Calculated properties

compound	symmetry	case	theory	result	experiment
magnesium oxide	I4/m, tetragonal	-	HSE	calculated direct band gap 5.000 eV	MgO (rock salt, Fm-3m): band gap = 7.83 eV
B2NP	Pmn2_1, orthorhombic	+1.8% shear strain between [100] and [010]	HSE	calculated direct band gap 1.550 eV	-
Ca2BN2Cl	R-3m, rhombohedral	-	r²SCAN	calculated direct band gap 3.833 eV	Ca2BN2Cl (Pnma): band gap = 3.99 eV (powder, diffuse reflectance)
BaCaPBr	R3m, rhombohedral	on the lattice of BaCaPCl	HSE	calculated direct band gap 2.130 eV	-
B20 RuGe	-	+2.25% biaxial strain in the (111) plane, other dimensions held	HSE	calculated direct band gap 0.680 eV; strain energy per atom 20.95 meV/atom; average in-plane normal stress (+ tensile, − compressive) 10.01 GPa	unstrained RuGe (B20 cubic, P213): band gap = 0.15 eV (ceramic, electrical resistivity)
gallium antimonide	R-3m, rhombohedral	-	HSE	calculated direct band gap 0.716 eV	GaSb (F-43m): band gap = 0.67 eV (298 K)
beryllium telluride	P4_2/mnm, tetragonal	at 4 GPa	GGA-PBEsol	calculated direct band gap 1.938 eV	BeTe (F-43m) at ambient pressure: smallest direct gap = 4.2 eV
lanthanum hafnate	C2/m, monoclinic	-	r²SCAN	calculated direct band gap 4.754 eV	-